Relaxed structures from a DFT study of Pt on Ge's site in GeO2 (P3121)

They can include metastable forms and reference structures, such as a clean host or a free molecule. Learned potentials proposed many of the starting structures, and made any amorphous part.

A periodic cell (Ge23O48Pt, charge +2), relaxed in HSE06 with forces of up to 0.30 eV/Å left:
72
Lattice="-4.9875 -8.6387 0 -9.9751 0 0 0 0 -11.3487" pbc="T T T"
Ge -8.61 -6.286 -11.336
Ge -11.102 -2.034 -11.319
O -4.313 -4.58 -10.956
O -9.239 -4.75 -10.822
O -1.734 -0.484 -10.838
O -6.697 -0.365 -10.741
O -4.318 -7.124 -10.105
O -8.696 -7.337 -9.954
O -6.275 -2.936 -9.997
O -11.174 -3.035 -9.884
O -7.646 -0.698 -9.909
Ge -5.265 -4.272 -9.527
Ge -2.699 -0.02 -9.475
Ge -10.212 -4.405 -9.428
O -6.364 -5.493 -8.954
O -11.179 -5.762 -8.915
O -3.764 -1.277 -8.944
Pt -13.34 -8.014 -8.736
O -4.254 -3.919 -8.156
O -6.626 -8.21 -8.141
O -9.158 -4.107 -8.058
Ge -6.095 -6.63 -7.688
O -11.81 -8.225 -7.602
Ge -3.674 -2.382 -7.609
Ge -11.01 -6.68 -7.439
O -4.324 -6.821 -7.293
O -9.357 -6.939 -6.982
O -2.047 -2.62 -7.048
O -7.058 -2.838 -6.758
Ge -8.708 -3.278 -6.645
O -6.831 -6.052 -6.212
O -11.866 -5.807 -6.172
O -4.527 -1.725 -6.244
O -9.567 -1.882 -6.123
Ge -8.449 -6.32 -5.657
Ge -13.496 -6.201 -5.736
Ge -1.278 -1.95 -5.655
Ge -6.088 -1.976 -5.563
O -9.094 -4.613 -5.293
O -4.317 -4.756 -5.237
O -1.816 -0.387 -5.164
O -6.64 -0.429 -5.031
O -13.738 -7.374 -4.49
O -11.34 -3.08 -4.317
O -8.684 -7.228 -4.218
O -6.194 -3.002 -4.167
Ge -12.737 -8.614 -3.776
Ge -5.214 -4.373 -3.779
Ge -10.234 -4.285 -3.789
Ge -7.745 -8.637 -3.741
O -11.131 -5.68 -3.33
O -6.31 -5.64 -3.328
O -8.81 -1.262 -3.281
O -3.742 -1.347 -3.296
O -9.159 -3.895 -2.504
O -6.75 -8.257 -2.38
O -4.163 -3.978 -2.444
O -11.852 -8.16 -2.348
Ge -11.139 -6.655 -1.859
Ge -6.171 -6.683 -1.937
Ge -3.583 -2.423 -1.926
Ge -8.637 -2.333 -1.92
O -4.489 -6.817 -1.537
O -6.979 -2.528 -1.436
O -9.523 -6.954 -1.316
O -1.968 -2.694 -1.349
O -6.989 -6.024 -0.553
O -4.458 -1.684 -0.594
O -12.032 -6.004 -0.502
O -9.466 -1.787 -0.503
Ge -3.748 -6.153 -0.117
Ge -6.06 -2.018 -0.083

A periodic cell (Ge23O48Pt, charge +1, net moment 3 μB), relaxed in HSE06 with forces of up to 0.20 eV/Å left:
72
Lattice="-4.9875 -8.6387 0 -9.9751 0 0 0 0 -11.3487" pbc="T T T"
O -4.233 -4.855 -10.752
O -9.27 -4.766 -10.835
O -1.715 -0.436 -10.833
O -6.385 -0.248 -10.831
O -13.899 -7.817 -10.525
O -8.72 -7.345 -9.971
O -11.295 -3.05 -9.972
O -6.223 -2.96 -10.015
Ge -10.253 -4.341 -9.469
Pt -7.64 -0.016 -9.461
Ge -2.702 -0.007 -9.462
Ge -5.265 -4.311 -9.449
O -3.725 -1.314 -8.957
O -11.217 -5.687 -8.904
O -6.307 -5.602 -8.948
O -8.909 -0.834 -8.381
O -9.217 -3.798 -8.17
O -11.363 -8.41 -8.099
O -6.711 -8.212 -8.087
O -4.284 -3.887 -8.082
Ge -6.125 -6.663 -7.57
Ge -3.626 -2.362 -7.575
Ge -10.981 -6.735 -7.531
Ge -8.68 -2.351 -7.405
O -4.443 -6.835 -7.149
O -7.003 -2.567 -7.055
O -9.338 -6.865 -7.049
O -1.997 -2.625 -7.023
O -11.92 -6.181 -6.189
O -6.908 -6.02 -6.153
O -4.489 -1.685 -6.22
O -9.507 -1.852 -5.982
Ge -13.591 -6.295 -5.71
Ge -6.113 -1.944 -5.676
Ge -8.55 -6.227 -5.626
Ge -1.22 -2.001 -5.594
O -9.235 -4.706 -5.15
O -4.186 -4.746 -5.167
O -6.786 -0.431 -5.159
O -1.799 -0.43 -5.156
O -13.799 -7.379 -4.368
O -8.771 -7.314 -4.287
O -6.227 -3.021 -4.324
O -11.332 -3.073 -4.234
Ge -10.209 -4.312 -3.752
Ge -5.214 -4.337 -3.819
Ge -7.777 -0.007 -3.785
Ge -2.784 -0.002 -3.788
O -6.333 -5.578 -3.336
O -3.774 -1.337 -3.292
O -11.219 -5.63 -3.247
O -8.808 -1.275 -3.2
O -11.77 -8.222 -2.414
O -6.792 -8.215 -2.417
O -9.179 -3.906 -2.405
O -4.239 -3.942 -2.422
Ge -6.203 -6.649 -1.974
Ge -3.555 -2.42 -1.95
Ge -11.102 -6.708 -1.895
Ge -8.601 -2.362 -1.859
O -4.517 -6.809 -1.581
O -9.475 -6.963 -1.357
O -1.915 -2.627 -1.418
O -6.929 -2.486 -1.383
O -11.989 -6.091 -0.512
O -6.984 -6.026 -0.547
O -4.348 -1.777 -0.531
O -9.423 -1.822 -0.417
Ge -3.691 -6.305 -0.158
Ge -8.615 -6.29 0
Ge -11.108 -1.988 0.001
Ge -5.99 -1.921 -0.046

A periodic cell (Ge23O48Pt, charge +6), relaxed in DD-RSH-CAM with forces of up to 0.31 eV/Å left:
72
Lattice="-4.9875 -8.6387 0 -9.9751 0 0 0 0 -11.3487" pbc="T T T"
Ge -11.053 -2.061 -11.317
O -4.713 -4.325 -11.037
O -12.88 -8.535 -10.911
O -1.721 -0.529 -10.822
O -14.029 -8.383 -10.69
O -9.191 -4.784 -10.638
O -10.046 -8.139 -10.287
O -8.876 -7.614 -10.197
Pt -11.932 -6.952 -10.065
O -11.067 -2.966 -9.844
O -6.312 -2.913 -9.81
Ge -2.603 -0.271 -9.394
Ge -10.102 -4.24 -9.284
Ge -5.397 -4.266 -9.241
O -6.186 -5.729 -8.961
O -11.172 -5.6 -8.853
O -3.7 -1.46 -8.939
O -11.893 -7.9 -8.432
O -6.84 -8.184 -8.086
O -4.202 -3.979 -8.09
O -9.095 -4.103 -7.934
Ge -6.149 -6.714 -7.527
Ge -3.65 -2.445 -7.506
Ge -11.204 -6.731 -7.364
O -4.559 -6.943 -6.976
O -2.037 -2.634 -6.979
O -9.577 -6.964 -6.945
Ge -8.678 -3.305 -6.49
O -7.015 -3.024 -6.449
O -7.08 -6 -6.267
O -4.566 -1.74 -6.254
O -12.073 -6.083 -6.081
O -9.553 -1.928 -6.055
Ge -8.631 -6.345 -5.664
Ge -3.724 -6.393 -5.582
Ge -1.246 -1.94 -5.626
Ge -6.047 -1.983 -5.449
O -9.226 -4.652 -5.252
O -1.799 -0.379 -5.203
O -6.71 -0.454 -5.061
O -4.275 -4.855 -5.031
O -13.804 -7.476 -4.256
O -11.325 -2.993 -4.25
O -8.712 -7.262 -4.23
O -5.898 -2.849 -3.951
Ge -7.709 -8.612 -3.821
Ge -10.303 -4.266 -3.797
Ge -5.244 -4.389 -3.735
Ge -7.747 -0.076 -3.736
O -11.294 -5.593 -3.344
O -3.632 -1.345 -3.308
O -6.366 -5.531 -3.168
O -8.542 -1.502 -3.219
O -9.273 -4.023 -2.46
O -6.75 -8.245 -2.437
O -11.896 -8.137 -2.324
O -4.103 -4.018 -2.263
Ge -11.225 -6.624 -1.995
Ge -6.225 -6.718 -1.933
Ge -8.565 -2.56 -1.884
Ge -3.557 -2.268 -1.907
O -4.59 -6.647 -1.387
O -9.698 -6.847 -1.271
O -7.057 -3.107 -1.238
O -2.124 -2.788 -1.136
Ge -3.825 -5.211 -0.933
O -4.685 -1.733 -0.714
O -12.187 -5.852 -0.6
O -9.48 -1.894 -0.59
O -7.05 -6.182 -0.504
Ge -8.677 -6.125 -0.144
Ge -5.855 -2.808 -0.104

A periodic cell (Ge23O48Pt, charge +5, net moment 1 μB), relaxed in DD-RSH-CAM with forces of up to 0.33 eV/Å left:
72
Lattice="-4.9875 -8.6387 0 -9.9751 0 0 0 0 -11.3487" pbc="T T T"
Ge -11.082 -2.053 -11.204
O -6.761 -0.342 -11.185
O -9.213 -4.752 -10.772
O -4.133 -4.646 -10.784
O -1.864 -0.571 -10.745
O -13.954 -8.292 -10.172
Pt -11.447 -7.316 -10.226
O -8.916 -7.401 -10.144
O -6.155 -2.903 -9.958
O -11.103 -3.03 -9.78
O -4.587 -7.452 -9.642
Ge -7.745 -8.503 -9.496
Ge -5.235 -4.283 -9.487
Ge -10.113 -4.352 -9.37
O -11.132 -5.779 -8.986
O -6.272 -5.516 -8.925
O -3.801 -1.258 -8.853
O -11.374 -8.204 -8.547
O -4.193 -3.915 -8.163
O -6.932 -8.03 -8.099
O -9.17 -4.201 -7.958
Ge -6.186 -6.566 -7.553
Ge -11.069 -6.867 -7.487
Ge -3.668 -2.504 -7.414
O -4.602 -6.879 -7.008
O -2.044 -2.567 -6.978
O -9.48 -6.991 -6.908
Ge -8.691 -3.387 -6.547
O -7.028 -3.1 -6.482
O -12.038 -6.213 -6.276
O -4.626 -1.708 -6.278
O -7.047 -5.96 -6.189
O -9.533 -1.982 -6.103
Ge -13.644 -6.378 -5.668
Ge -8.587 -6.369 -5.599
Ge -1.205 -1.926 -5.614
Ge -6.088 -2.079 -5.45
O -9.191 -4.667 -5.24
O -6.805 -0.572 -5.116
O -1.78 -0.392 -5.144
O -4.126 -4.831 -5.037
O -13.729 -7.416 -4.308
O -11.302 -3.017 -4.278
O -8.692 -7.324 -4.19
O -5.82 -2.93 -3.972
Ge -10.239 -4.24 -3.785
Ge -7.751 -0.065 -3.772
Ge -5.101 -4.442 -3.698
Ge -2.693 -0.024 -3.733
O -11.158 -5.631 -3.413
O -6.24 -5.594 -3.191
O -3.563 -1.433 -3.237
O -8.734 -1.332 -3.178
O -11.679 -8.215 -2.487
O -9.241 -3.908 -2.451
O -6.715 -8.253 -2.376
O -4.014 -4.116 -2.188
Ge -11.019 -6.704 -2.092
Ge -6.152 -6.725 -1.891
Ge -8.666 -2.4 -1.842
Ge -3.511 -2.371 -1.825
O -9.48 -6.863 -1.391
O -4.494 -6.749 -1.409
O -7.061 -2.707 -1.302
O -2.026 -2.809 -1.111
Ge -3.639 -5.391 -0.866
O -11.981 -6.072 -0.69
O -4.524 -1.736 -0.603
O -6.962 -6.123 -0.491
O -9.516 -1.805 -0.474
Ge -8.603 -6.21 -0.07
Ge -6.11 -2.051 -0.073

A periodic cell (Ge23O48Pt, charge +4, net moment 2 μB), relaxed in DD-RSH-CAM with forces of up to 0.51 eV/Å left:
72
Lattice="-4.9875 -8.6387 0 -9.9751 0 0 0 0 -11.3487" pbc="T T T"
Ge -11.083 -1.997 -11.18
O -6.706 -0.342 -11.186
O -9.226 -4.795 -10.77
O -4.116 -4.641 -10.762
O -1.825 -0.499 -10.749
O -13.881 -8.245 -10.2
Pt -11.366 -7.344 -10.198
O -8.968 -7.453 -10.141
O -6.203 -2.961 -9.973
O -11.057 -3.009 -9.779
O -4.556 -7.44 -9.664
Ge -2.863 -0.017 -9.459
Ge -10.102 -4.352 -9.367
Ge -5.217 -4.282 -9.447
O -11.116 -5.786 -8.971
O -6.267 -5.536 -8.954
O -3.808 -1.333 -8.942
O -11.409 -8.204 -8.506
O -6.972 -8.047 -8.126
O -4.262 -3.896 -8.088
O -9.15 -4.196 -7.96
Ge -6.215 -6.601 -7.6
Ge -3.69 -2.367 -7.569
Ge -11.088 -6.857 -7.466
O -4.625 -6.884 -7.03
O -2.081 -2.571 -7.014
O -9.503 -6.967 -6.879
Ge -8.685 -3.372 -6.551
O -7.024 -3.091 -6.489
O -12.066 -6.212 -6.26
O -7.039 -5.975 -6.209
O -4.574 -1.727 -6.246
O -9.561 -1.994 -6.103
Ge -3.708 -6.382 -5.682
Ge -1.256 -1.95 -5.661
Ge -8.57 -6.362 -5.597
Ge -6.046 -2.082 -5.475
O -9.177 -4.655 -5.239
O -1.774 -0.402 -5.152
O -6.812 -0.592 -5.145
O -4.13 -4.854 -4.999
O -13.763 -7.453 -4.344
O -11.325 -3.026 -4.3
O -8.666 -7.311 -4.183
O -5.831 -2.927 -3.976
Ge -10.242 -4.223 -3.795
Ge -7.755 -0.078 -3.804
Ge -5.11 -4.433 -3.68
Ge -2.679 -0.026 -3.744
O -11.135 -5.632 -3.428
O -6.256 -5.577 -3.17
O -3.558 -1.42 -3.228
O -8.732 -1.336 -3.18
O -11.682 -8.2 -2.538
O -6.697 -8.25 -2.388
O -9.259 -3.892 -2.45
O -4.011 -4.104 -2.172
Ge -11.028 -6.701 -2.101
Ge -6.157 -6.72 -1.88
Ge -8.665 -2.39 -1.834
Ge -3.502 -2.359 -1.815
O -9.498 -6.886 -1.382
O -4.496 -6.73 -1.413
O -7.059 -2.705 -1.306
O -2.017 -2.775 -1.095
Ge -3.635 -5.382 -0.85
O -11.977 -6.054 -0.709
O -4.54 -1.726 -0.619
O -6.981 -6.131 -0.492
O -9.51 -1.792 -0.469
Ge -6.108 -2.074 -0.059
Ge -8.61 -6.267 -0.043

A periodic cell (Ge23O48Pt, charge +3, net moment 1 μB), relaxed in DD-RSH-CAM with forces of up to 0.16 eV/Å left:
72
Lattice="-4.9875 -8.6387 0 -9.9751 0 0 0 0 -11.3487" pbc="T T T"
Ge -8.619 -6.315 -11.329
Ge -11.097 -2.043 -11.328
O -4.263 -4.611 -10.889
O -9.228 -4.81 -10.776
O -1.703 -0.52 -10.802
O -6.728 -0.418 -10.669
O -4.152 -7.167 -10.136
O -8.652 -7.368 -9.972
O -6.25 -2.967 -10.033
O -11.108 -3.041 -9.914
O -7.651 -0.728 -9.866
Ge -5.242 -4.25 -9.512
Ge -2.672 -0.032 -9.48
Ge -10.19 -4.396 -9.428
O -6.266 -5.521 -8.981
O -11.186 -5.722 -8.906
O -3.709 -1.256 -8.899
Pt -13.376 -8.003 -8.691
O -6.578 -8.177 -8.2
O -4.268 -3.864 -8.164
O -9.225 -4.14 -8.012
O -11.808 -8.133 -7.752
Ge -6.116 -6.619 -7.694
Ge -3.679 -2.361 -7.588
Ge -11.007 -6.568 -7.432
O -4.357 -6.82 -7.29
O -2.097 -2.62 -6.99
O -9.423 -6.911 -6.931
O -7.101 -2.893 -6.717
Ge -8.732 -3.329 -6.621
O -6.881 -6.077 -6.255
O -4.598 -1.738 -6.283
O -11.94 -5.862 -6.181
O -9.6 -1.952 -6.133
Ge -13.553 -6.211 -5.728
Ge -8.46 -6.327 -5.645
Ge -6.119 -2.015 -5.577
Ge -1.282 -1.983 -5.636
O -9.086 -4.633 -5.29
O -4.344 -4.79 -5.202
O -6.747 -0.483 -5.14
O -1.811 -0.442 -5.139
O -13.734 -7.399 -4.525
O -11.301 -3.113 -4.328
O -8.627 -7.253 -4.241
O -6.144 -2.984 -4.168
Ge -12.735 -8.625 -3.832
Ge -10.195 -4.281 -3.788
Ge -5.204 -4.35 -3.756
Ge -2.727 -0.008 -3.742
O -11.035 -5.685 -3.341
O -6.268 -5.609 -3.29
O -3.697 -1.327 -3.257
O -8.77 -1.248 -3.281
O -11.826 -8.129 -2.458
O -9.142 -3.846 -2.534
O -6.737 -8.217 -2.411
O -4.177 -3.935 -2.435
Ge -11.103 -6.674 -1.919
Ge -6.198 -6.667 -1.936
Ge -3.593 -2.398 -1.913
Ge -8.643 -2.308 -1.939
O -4.55 -6.824 -1.463
O -7.018 -2.48 -1.412
O -9.549 -6.963 -1.278
O -2.018 -2.678 -1.301
O -7.031 -6.052 -0.573
O -12.031 -6.023 -0.599
O -9.501 -1.792 -0.555
O -4.501 -1.702 -0.603
Ge -3.707 -6.076 -0.203
Ge -6.074 -2.038 -0.09

A periodic cell (Ge23O48Pt, charge +2, net moment 2 μB), relaxed in DD-RSH-CAM with forces of up to 0.38 eV/Å left:
72
Lattice="-4.9875 -8.6387 0 -9.9751 0 0 0 0 -11.3487" pbc="T T T"
Ge -8.625 -6.308 -11.336
Ge -11.103 -2.053 -11.317
O -4.304 -4.624 -10.913
O -9.237 -4.809 -10.771
O -1.733 -0.537 -10.808
O -6.663 -0.392 -10.712
O -4.295 -7.215 -10.18
O -8.643 -7.363 -9.981
O -6.245 -2.953 -10.025
O -11.116 -3.057 -9.91
O -7.622 -0.67 -9.917
Ge -5.247 -4.257 -9.525
Ge -2.667 -0.022 -9.474
Ge -10.194 -4.411 -9.411
O -6.291 -5.494 -8.951
O -11.163 -5.724 -8.863
O -3.706 -1.249 -8.894
Pt -13.333 -7.952 -8.734
O -6.611 -8.163 -8.173
O -4.27 -3.857 -8.175
O -9.174 -4.087 -8.047
O -11.785 -8.191 -7.673
Ge -6.079 -6.617 -7.696
Ge -3.683 -2.359 -7.592
Ge -11.011 -6.669 -7.432
O -4.332 -6.804 -7.289
O -9.384 -6.891 -6.955
O -2.102 -2.621 -6.985
O -7.103 -2.851 -6.71
Ge -8.727 -3.302 -6.628
O -6.852 -6.076 -6.251
O -4.582 -1.74 -6.27
O -11.904 -5.88 -6.173
O -9.612 -1.946 -6.115
Ge -8.443 -6.312 -5.665
Ge -13.522 -6.219 -5.738
Ge -6.112 -1.99 -5.57
Ge -1.294 -1.983 -5.629
O -9.087 -4.627 -5.287
O -4.311 -4.797 -5.2
O -6.69 -0.472 -5.05
O -1.82 -0.443 -5.129
O -13.731 -7.407 -4.532
O -8.627 -7.233 -4.255
O -11.297 -3.115 -4.321
O -6.148 -3.003 -4.191
Ge -12.738 -8.611 -3.799
Ge -5.196 -4.357 -3.777
Ge -10.199 -4.297 -3.788
Ge -7.725 -8.626 -3.741
O -11.074 -5.665 -3.297
O -6.282 -5.597 -3.311
O -8.769 -1.247 -3.263
O -3.7 -1.309 -3.25
O -9.136 -3.85 -2.544
O -4.176 -3.918 -2.463
O -6.741 -8.196 -2.417
O -11.851 -8.112 -2.417
Ge -11.157 -6.648 -1.863
Ge -6.185 -6.646 -1.948
Ge -3.592 -2.398 -1.916
Ge -8.639 -2.318 -1.928
O -4.533 -6.757 -1.526
O -7.017 -2.492 -1.399
O -9.577 -6.939 -1.274
O -2.016 -2.675 -1.306
O -7.045 -6.039 -0.595
O -9.509 -1.811 -0.55
O -4.498 -1.706 -0.61
O -12.082 -6.042 -0.537
Ge -3.771 -6.169 -0.113
Ge -6.073 -2.019 -0.081

A periodic cell (Ge23O48Pt, charge +1, net moment 1 μB), relaxed in DD-RSH-CAM:
72
Lattice="-4.9875 -8.6387 0 -9.9751 0 0 0 0 -11.3487" pbc="T T T"
O -6.645 -0.423 -11.033
O -9.254 -4.817 -10.808
O -1.724 -0.483 -10.801
O -4.217 -4.912 -10.707
O -13.805 -7.735 -10.342
O -6.174 -3.015 -10.055
O -8.708 -7.391 -10.019
O -11.251 -3.077 -10.029
Ge -10.216 -4.324 -9.481
Pt -7.457 -0.025 -9.462
Ge -2.69 -0.006 -9.461
Ge -5.226 -4.329 -9.441
O -11.173 -5.63 -8.868
O -6.264 -5.572 -8.892
O -3.715 -1.267 -8.909
O -8.825 -0.911 -8.546
O -9.205 -3.745 -8.214
O -6.723 -8.163 -8.115
O -4.268 -3.837 -8.111
O -11.615 -8.236 -7.907
Ge -6.122 -6.658 -7.56
Ge -3.637 -2.338 -7.568
Ge -11.03 -6.605 -7.464
Ge -8.644 -2.319 -7.469
O -4.478 -6.829 -7.086
O -9.419 -6.837 -6.994
O -2.036 -2.591 -7.009
O -7.009 -2.54 -7.038
O -11.979 -6.066 -6.163
O -6.947 -6.056 -6.175
O -4.527 -1.7 -6.242
O -9.528 -1.824 -6.104
Ge -3.644 -6.287 -5.68
Ge -6.119 -1.956 -5.672
Ge -8.553 -6.251 -5.618
Ge -1.194 -1.999 -5.631
O -9.229 -4.759 -5.118
O -4.227 -4.779 -5.126
O -6.774 -0.475 -5.119
O -1.764 -0.467 -5.13
O -13.75 -7.392 -4.375
O -6.208 -3.043 -4.353
O -8.707 -7.345 -4.309
O -11.269 -3.08 -4.302
Ge -10.214 -4.324 -3.771
Ge -5.218 -4.326 -3.799
Ge -7.753 -0.007 -3.786
Ge -2.726 -0.001 -3.788
O -6.266 -5.573 -3.264
O -3.713 -1.302 -3.27
O -11.2 -5.61 -3.219
O -8.76 -1.261 -3.192
O -11.752 -8.181 -2.46
O -4.234 -3.886 -2.454
O -6.752 -8.179 -2.443
O -9.222 -3.872 -2.444
Ge -3.558 -2.393 -1.958
Ge -11.105 -6.699 -1.902
Ge -6.173 -6.653 -1.934
Ge -8.629 -2.369 -1.889
O -4.537 -6.844 -1.452
O -6.989 -2.602 -1.412
O -1.955 -2.588 -1.396
O -9.509 -6.947 -1.337
O -7.02 -6.061 -0.559
O -4.429 -1.802 -0.588
O -11.992 -6.121 -0.53
O -9.458 -1.826 -0.481
Ge -13.624 -6.344 -0.09
Ge -6.038 -2.049 -0.118
Ge -8.624 -6.314 -0.007
Ge -11.104 -1.989 -0.01

A periodic cell (Ge23O48Pt, net moment 2 μB), relaxed in DD-RSH-CAM with forces of up to 0.14 eV/Å left:
72
Lattice="-4.9875 -8.6387 0 -9.9751 0 0 0 0 -11.3487" pbc="T T T"
Ge -8.622 -6.304 -11.344
Ge -11.113 -2.016 -11.344
O -6.398 -0.277 -10.909
O -9.257 -4.814 -10.786
O -1.737 -0.505 -10.807
O -4.243 -4.943 -10.714
O -13.941 -7.804 -10.459
O -6.162 -2.993 -10.067
O -8.663 -7.37 -10.005
O -11.274 -3.111 -10.024
Ge -5.237 -4.315 -9.464
Pt -7.588 -0.019 -9.454
Ge -2.677 -0.009 -9.457
Ge -10.227 -4.343 -9.448
O -6.287 -5.543 -8.887
O -3.671 -1.292 -8.913
O -11.157 -5.661 -8.846
O -8.957 -0.855 -8.441
O -9.23 -3.718 -8.198
O -6.732 -8.149 -8.103
O -4.269 -3.844 -8.125
O -11.374 -8.382 -8.012
Ge -6.129 -6.638 -7.566
Ge -3.635 -2.353 -7.569
Ge -10.989 -6.76 -7.524
Ge -8.697 -2.266 -7.462
O -4.484 -6.817 -7.107
O -9.367 -6.819 -7.005
O -2.045 -2.616 -6.974
O -7.056 -2.544 -7.038
O -11.946 -6.195 -6.214
O -6.931 -6.046 -6.158
O -4.533 -1.719 -6.249
O -9.531 -1.894 -6.016
Ge -13.582 -6.318 -5.717
Ge -6.139 -1.958 -5.705
Ge -8.546 -6.238 -5.616
Ge -1.204 -2.034 -5.591
O -9.214 -4.76 -5.075
O -4.175 -4.805 -5.142
O -6.772 -0.487 -5.105
O -1.776 -0.493 -5.112
O -13.754 -7.409 -4.4
O -6.186 -3.055 -4.389
O -8.711 -7.35 -4.319
O -11.28 -3.103 -4.252
Ge -5.193 -4.335 -3.839
Ge -7.755 -0.008 -3.781
Ge -2.741 -0.005 -3.783
Ge -10.185 -4.318 -3.722
O -6.284 -5.551 -3.307
O -3.717 -1.305 -3.251
O -11.176 -5.599 -3.173
O -8.765 -1.246 -3.159
O -11.754 -8.17 -2.462
O -6.768 -8.157 -2.451
O -4.221 -3.893 -2.489
O -9.163 -3.85 -2.422
Ge -6.187 -6.621 -1.968
Ge -3.553 -2.413 -1.95
Ge -11.126 -6.699 -1.858
Ge -8.591 -2.34 -1.845
O -4.541 -6.773 -1.539
O -1.939 -2.607 -1.403
O -6.954 -2.47 -1.351
O -9.518 -6.935 -1.319
O -7.031 -6.039 -0.587
O -4.377 -1.828 -0.564
O -12.042 -6.117 -0.523
O -9.466 -1.844 -0.452
Ge -3.705 -6.398 -0.095
Ge -5.998 -1.897 -0.043

A periodic cell (Ge23O48Pt, charge -1, net moment 1 μB), relaxed in DD-RSH-CAM with forces of up to 0.15 eV/Å left:
72
Lattice="-4.9875 -8.6387 0 -9.9751 0 0 0 0 -11.3487" pbc="T T T"
Ge -8.624 -6.301 -11.342
Ge -11.138 -2.058 -11.33
Ge -6.014 -1.817 -11.339
O -6.369 -0.212 -10.873
O -9.271 -4.829 -10.767
O -1.745 -0.54 -10.798
O -13.967 -7.983 -10.73
O -4.248 -5.03 -10.682
O -6.149 -3 -10.084
O -8.63 -7.369 -10.007
O -11.34 -3.185 -10.044
Ge -5.24 -4.324 -9.483
Pt -12.609 -8.537 -9.431
Ge -10.248 -4.365 -9.425
Ge -2.66 -0.011 -9.449
O -6.321 -5.512 -8.861
O -3.651 -1.294 -8.908
O -11.126 -5.701 -8.807
O -8.995 -0.756 -8.405
O -9.251 -3.648 -8.23
O -6.732 -8.132 -8.091
O -4.278 -3.84 -8.135
O -11.306 -8.477 -7.94
Ge -6.131 -6.619 -7.561
Ge -3.648 -2.355 -7.569
Ge -10.976 -6.859 -7.515
Ge -8.717 -2.184 -7.503
O -4.481 -6.78 -7.121
O -9.34 -6.797 -6.995
O -2.061 -2.618 -6.962
O -7.094 -2.54 -7.046
O -11.93 -6.204 -6.213
O -4.539 -1.726 -6.243
O -6.914 -6.045 -6.135
O -9.535 -1.902 -6.011
Ge -13.566 -6.307 -5.729
Ge -6.168 -1.923 -5.745
Ge -8.54 -6.216 -5.608
Ge -1.203 -2.03 -5.594
O -4.175 -4.799 -5.146
O -9.206 -4.739 -5.067
O -6.79 -0.471 -5.094
O -1.788 -0.494 -5.109
O -13.774 -7.407 -4.421
O -6.199 -3.029 -4.426
O -8.707 -7.328 -4.309
O -11.281 -3.092 -4.246
Ge -5.216 -4.308 -3.868
Ge -12.762 -8.631 -3.773
Ge -7.73 -8.627 -3.777
Ge -10.177 -4.299 -3.717
O -6.34 -5.5 -3.339
O -11.159 -5.581 -3.166
O -3.736 -1.265 -3.232
O -8.787 -1.21 -3.114
O -11.75 -8.147 -2.478
O -6.755 -8.121 -2.462
O -4.252 -3.851 -2.519
O -9.139 -3.832 -2.432
Ge -6.194 -6.568 -2
Ge -3.59 -2.388 -1.939
Ge -11.137 -6.682 -1.844
Ge -8.586 -2.325 -1.816
O -4.537 -6.627 -1.642
O -1.966 -2.587 -1.415
O -9.522 -6.924 -1.319
O -6.952 -2.419 -1.322
O -7.041 -6.02 -0.605
O -12.071 -6.087 -0.541
O -4.388 -1.817 -0.542
O -9.489 -1.936 -0.416
Ge -13.707 -6.481 -0.122

A periodic cell (Ge23O48Pt, charge -2), relaxed in DD-RSH-CAM with forces of up to 0.17 eV/Å left:
72
Lattice="-4.9875 -8.6387 0 -9.9751 0 0 0 0 -11.3487" pbc="T T T"
Ge -11.142 -2.099 -11.326
Ge -5.982 -1.714 -11.304
O -13.951 -8.098 -10.854
O -6.201 -0.089 -10.881
O -1.726 -0.572 -10.792
O -9.251 -4.832 -10.748
O -4.231 -5.108 -10.632
O -11.362 -3.233 -10.053
O -6.096 -2.989 -10.115
O -8.578 -7.362 -10.024
Ge -5.226 -4.323 -9.493
Pt -7.646 -0.035 -9.482
Ge -2.647 -0.024 -9.456
Ge -10.251 -4.39 -9.409
O -6.343 -5.482 -8.866
O -3.629 -1.312 -8.92
O -11.124 -5.741 -8.824
O -9.1 -0.658 -8.267
O -9.298 -3.627 -8.214
O -6.776 -8.112 -8.079
O -4.272 -3.841 -8.134
O -11.328 -8.586 -7.925
Ge -11.038 -6.958 -7.577
Ge -6.17 -6.597 -7.569
Ge -3.655 -2.351 -7.566
Ge -8.765 -2.124 -7.516
O -4.538 -6.74 -7.098
O -7.14 -2.552 -7.064
O -9.405 -6.865 -7.004
O -2.083 -2.612 -6.922
O -11.959 -6.246 -6.262
O -4.565 -1.711 -6.261
O -6.985 -6.031 -6.159
O -9.525 -1.986 -5.953
Ge -6.207 -1.893 -5.801
Ge -13.58 -6.304 -5.737
Ge -8.61 -6.244 -5.643
Ge -1.196 -2.042 -5.563
O -4.158 -4.782 -5.152
O -9.268 -4.773 -5.079
O -6.814 -0.462 -5.095
O -1.758 -0.49 -5.089
O -6.207 -3.006 -4.468
O -13.778 -7.384 -4.407
O -8.71 -7.335 -4.314
O -11.298 -3.094 -4.207
Ge -5.22 -4.274 -3.899
Ge -12.766 -8.613 -3.766
Ge -7.704 -8.601 -3.769
Ge -10.173 -4.296 -3.7
O -6.317 -5.483 -3.354
O -3.702 -1.239 -3.215
O -11.153 -5.564 -3.116
O -8.793 -1.174 -3.079
O -11.725 -8.137 -2.493
O -6.72 -8.081 -2.467
O -9.072 -3.813 -2.472
O -4.271 -3.816 -2.544
Ge -6.151 -6.53 -2
Ge -3.581 -2.38 -1.936
Ge -11.122 -6.691 -1.809
Ge -8.556 -2.31 -1.801
O -4.501 -6.567 -1.635
O -1.959 -2.614 -1.422
O -9.485 -6.897 -1.339
O -6.928 -2.344 -1.294
O -7.023 -5.985 -0.619
O -12.054 -6.082 -0.52
O -4.353 -1.825 -0.532
O -9.498 -2.011 -0.41
Ge -13.674 -6.549 -0.092
Ge -8.599 -6.291 0
